DFT results

When tetragonal rutile tin dioxide is calculated with HSE03, the theoretical smallest direct gap is 2.496 eV. In experiments on it, the band gap is 3.7 eV (n-type).
When cesium hexafluoroarsenate (CsAsF6) (R-3) is calculated with HSE06@PBE, the theoretical smallest direct gap is 8.284 eV.
We ran HSE03 on ordered Mg0.5Zn0.5O (P3m1) and found that its theoretical smallest direct gap is 3.060 eV. As measured, Mg0.5Zn0.5O (alloy, P63mc) has a band gap of 4.5 eV (film).
When tetragonal stannous fluoride (+2% biaxial (001) strain at constant perpendicular cell length) is calculated with LAK, the theoretical smallest direct gap is 4.211 eV.
We ran PBE0@PBE on BaCd2P2 (P-3m1) and found that its theoretical smallest direct gap is 2.005 eV. Measurements on it find a band gap of 1.46 eV (powder, photoluminescence).
We ran PBEsol on Cd3F2Br4 (I4/mmm) (ε_biax = +1.6% in the (001) plane) and found that its theoretical smallest direct gap is 1.651 eV.
We ran PBEsol on a 2D sheet of GeSb2STe3 and found that its theoretical smallest direct gap is 0.470 eV.
When Na4TeO5 (P-1) is calculated with PBE, the theoretical smallest direct gap is 2.154 eV.
When MgSrCl4 (Cmc21) is calculated with PW91, the theoretical smallest direct gap is 4.950 eV.
When gallium(III) selenide (Ga2Se3) (P6122) is calculated with HSE06@PBE, the theoretical smallest direct gap is 2.080 eV. Experiment gives Ga2Se3 (α, sphalerite, F-43m) a smallest direct gap of 2.1 eV.
We ran LDA on ordered YSc0.5In0.5N2 (P2/m) and found that its theoretical smallest direct gap is 0.638 eV.
When Mg2GeSiN4 (Pc) is calculated with PBE+D3, the theoretical smallest direct gap is 3.527 eV.
When ordered In0.6Ga0.4P0.6As0.4 (Imm2) is calculated with r²SCAN, the theoretical smallest direct gap is 0.791 eV.
When CuPt-ordered GaP0.5As0.5 (ε_biax = +2% in the (0001) plane) is calculated with AM05, the theoretical smallest direct gap is 0.631 eV. Measurements on GaP0.5As0.5 (alloy, F-43m) find a smallest direct gap of 2.04 eV (polycrystal, 1e+17 carriers per cm³, 300 K, electroreflectance).
We ran PBE on ordered Sn0.0625Si0.4375Ge0.5 (Cm) (+2.4% biaxial (100) strain at constant perpendicular cell length) (remark: doubtful: the gap is so narrow that the bands may be crossed or inverted) and found that its theoretical smallest direct gap is 0.111 eV.
We ran HSE06 on ScCu2InO4 (P-3m1) (+2% uniaxial strain along [1-100], other dimensions held) and found that its theoretical smallest direct gap is 2.772 eV.
When wurtzite cadmium selenide (ε_biax = +0.75% in the (0001) plane) is calculated with vdW-DF-C09, the theoretical smallest direct gap is 0.669 eV. Measurements on unstrained CdSe (hexagonal, P63mc) find a band gap of 1.74 eV.
When sodium oxide (Na2O) (P63/mmc) is calculated with PBE, the theoretical smallest direct gap is 1.566 eV.
When ordered Cd0.5Zn0.5Te (P3m1) (+3% biaxial (0001) strain at constant perpendicular cell length) is calculated with HSE06, the theoretical smallest direct gap is 1.540 eV.
When Bi2Mg2Ca (P-3m1) is calculated with HSE06@PBE, the theoretical smallest direct gap is 1.030 eV.
When NbAgS3 (R3c) is calculated with HSE06@PBE, the theoretical smallest direct gap is 1.184 eV.
When PbHgSTe (R3m) (at p = 2 GPa) is calculated with LDA (remark: doubtful: the gap is so narrow that the bands may be crossed or inverted), the theoretical smallest direct gap is 0.366 eV.
When Al2SSe2 (P3m1) (at p = 3 GPa) is calculated with GW (G0W0 from PBE), the theoretical smallest direct gap is 2.123 eV.
We ran PW91 on InSc2Y3N6 (P3m1) (ε_biax = +0.5% in the (0001) plane) and found that its theoretical smallest direct gap is 1.071 eV.